Simulation summary

## trigonal GeSnS₃Se in P3m1
PET-OMat-S+D3(BJ) (machine-learned potential) results
atomic volume: 22.0 Å^3/atom

## tetragonal Re₃Ir in I4/mmm, (001) biaxial strain, ε = -2%
DFT (PBEsol) results
atomic volume: 14.1 Å^3/atom

## WMn3Zn4 in P4/mmm
DFT (PBEsol) results
atomic volume: 13.3 Å^3/atom

## RbLiAu2 in P4/mmm, at 4 GPa
PET-MAD-S 1.6 (machine-learned potential) results
atomic volume: 20.6 Å^3/atom

## monoclinic ScInSe₃ in Cm
DFT (PBE) results
atomic volume: 26.3 Å^3/atom

## anatase TiO2 in I41/amd, at 12 GPa
rigid-ion Morse (force field) results
atomic volume: 10.8 Å^3/atom
lab value: TiO2 (I41/amd) at ambient pressure: volume = 11.36 Å³/atom (diffraction)

## TiN, ε_[110] = -1%, uniaxial
DFT (PBEsol) results
atomic volume: 9.2 Å^3/atom
lab value: unstrained TiN (Fm-3m): volume = 9.49 Å³/atom (diffraction)

## monoclinic Si₂GeN₄ in P2₁/m
GFN1-xTB (tight binding) results
atomic volume: 11.8 Å^3/atom

## orthorhombic OsAl₂ in Immm
PET-OMat-S (machine-learned potential) results
atomic volume: 15.7 Å^3/atom

## monoclinic In₄GaAlAs₅P in Cm
PET-OMat-S (machine-learned potential) results
atomic volume: 27.0 Å^3/atom

## rhombohedral Zn₂SnGeO₆ in R3, (0001) biaxial strain, ε = -0.75%
SevenNet-l3i5 (machine-learned potential) results
atomic volume: 10.8 Å^3/atom

## tetragonal Ga₇AlBi₈ in P4̄m2
PET-OMat-S (machine-learned potential) results
atomic volume: 33.9 Å^3/atom

## wurtzite SiGe in P6₃mc
SCAN results
atomic volume: 21.3 Å^3/atom

## tetragonal Ba₂TiSnO₆ in P4/mmm, (001) biaxial strain, ε = +3%
PET-OMAD-S (machine-learned potential) results
atomic volume: 13.9 Å^3/atom

## cubic Ba₂YNbO₆ in Fm3̄m, (111) biaxial strain, ε = +2%
rev-vdW-DF2 results
atomic volume: 15.8 Å^3/atom
lab value: unstrained Ba2YNbO6 (Fm-3m): volume = 14.99 Å³/atom (diffraction)

## hexagonal SiO₂ in P6₃22, at 4 GPa
MACE-MPA-0 (machine-learned potential) results
atomic volume: 14.8 Å^3/atom
lab value: SiO2 (P3221) at ambient pressure: volume = 12.56 Å³/atom (diffraction)